Computed values

crystal  space group  case  functional  remark  result  experiment
SrCaRu2O6  Amm2  -2% uniaxial strain along [010]  GGA-PBE  -  DOS within ~0.2 eV of EF 0.687 states/eV per atom  -
Ba2BiTaO6  P4/mmm  -  revPBE  -  DOS within ~0.2 eV of EF 0.095 states/eV per atom  -
RuCoNiSi6  P3m1  +1% isotropic strain within the (0001) plane  GGA-PBEsol  -  DOS within ~0.2 eV of EF 0.362 states/eV per atom; strain energy per atom 2.181 meV per atom; mean in-plane stress σ∥ (positive = tensile) 2.670 GPa  -
KMnSe2  C2/c  -  GGA-PBE  -  DOS within ~0.2 eV of EF 0.447 states/eV per atom; highest spin moment of any atom 3.392 μB  -
L21 MnNi2In  -  -  DFT-LDA  -  DOS within ~0.2 eV of EF 0.638 states/eV per atom; avg. Fermi velocity vF 4.886 10⁵ m/s; near-EF spin polarization -32.84 %; highest spin moment of any atom 3.663 μB  ordered moment 3.7 μB (for Mn, 15 K, XMCD)
CaCu5-type LaNi5  -  -0.5% isotropic strain within the (0001) plane  r²SCAN  -  DOS within ~0.2 eV of EF 0.679 states/eV per atom; near-EF spin polarization -55.81 %; highest spin moment of any atom 0.422 μB  -
LaNiAl2  Cmmm  +1.5% isotropic strain within the (001) plane  vdW-DF-cx  -  DOS within ~0.2 eV of EF 0.811 states/eV per atom  -
CuPF4  Cmmm  at 12 GPa  RPBE  -  DOS within ~0.2 eV of EF 0.506 states/eV per atom; highest spin moment of any atom 0.185 μB  -
Ni3PtSi4  Pm  +2.4% uniaxial strain along [001], other dimensions held  r²SCAN  -  DOS within ~0.2 eV of EF 0.304 states/eV per atom; strain energy per atom 5.776 meV per atom; σ (uniaxial, tension positive) 5.842 GPa  -
CuZnO2  P4/mmm  -  GGA-PBEsol  -  DOS within ~0.2 eV of EF 0.379 states/eV per atom; avg. Fermi velocity vF 4.534 10⁵ m/s  -
WZrSb2Cl2  P-6m2  -  DFT-LDA  -  DOS within ~0.2 eV of EF 0.480 states/eV per atom  -
L10 PdZn  P4/mmm  +1% uniaxial strain along [100]  PW91  -  DOS within ~0.2 eV of EF 0.215 states/eV per atom; avg. Fermi velocity vF 11.11 10⁵ m/s; strain energy per atom 0.505 meV per atom; σ (uniaxial, tension positive) 0.727 GPa  -
WVN2  Pmm2  -  SCAN  -  DOS within ~0.2 eV of EF 0.452 states/eV per atom; avg. Fermi velocity vF 4.074 10⁵ m/s  -
InAlO3  Pm-3m  at the lattice parameters of YAlO3  GGA-PBEsol  -  DOS within ~0.2 eV of EF 0.231 states/eV per atom  -
Ag3CuIn4  Pmm2  +1.5% (001) biaxial strain, out-of-plane dimension fixed  GGA-PBE  -  DOS within ~0.2 eV of EF 0.388 states/eV per atom  -
LaPt2Ge2  I4/mmm  at 8 GPa  revPBE  -  DOS within ~0.2 eV of EF 0.613 states/eV per atom  -
Ag3In3Bi2  Pm  at 4.5 GPa  DFT-LDA  -  DOS within ~0.2 eV of EF 0.373 states/eV per atom  -
SbFeCTe  Pmn21  on the lattice of RuFeCTe  GGA-PBE  -  DOS within ~0.2 eV of EF 0.473 states/eV per atom; highest spin moment of any atom 0.342 μB  -
Ba2PbOsO6  Fm-3m  at 3 GPa  DFT-LDA  -  DOS within ~0.2 eV of EF 0.580 states/eV per atom; near-EF spin polarization 59.95 %; highest spin moment of any atom 1.050 μB  -
Ge6O  P-31m  -  GGA-PBEsol  doubtful: the k-mesh, or the interpolation on it, may be too coarse  DOS within ~0.2 eV of EF 0.494 states/eV per atom  -
Eu2AgCuSb2  P-6m2  -  GGA-PBE  doubtful  DOS within ~0.2 eV of EF 0.088 states/eV per atom; near-EF spin polarization 69.86 %  -
FeSi  Pm-3m  -  GGA-PBE  doubtful  DOS within ~0.2 eV of EF 0.238 states/eV per atom; avg. Fermi velocity vF 2.060 10⁵ m/s  -
Hf3Ta  Pmm2  -  r²SCAN  -  DOS within ~0.2 eV of EF 0.996 states/eV per atom; avg. Fermi velocity vF 3.257 10⁵ m/s  -
ScCo4Si  P-6m2  -  GGA-PBE  -  DOS within ~0.2 eV of EF 1.167 states/eV per atom; near-EF spin polarization -60.31 %; highest spin moment of any atom 1.407 μB  -